How well do first-principles methods describe Cu2Mo3Se4 (P-1)?

Volume
- calculated, r2SCAN meta-GGA: 19.63 Å³/atom
- lab: 18.30 Å³/atom (173 K, diffraction)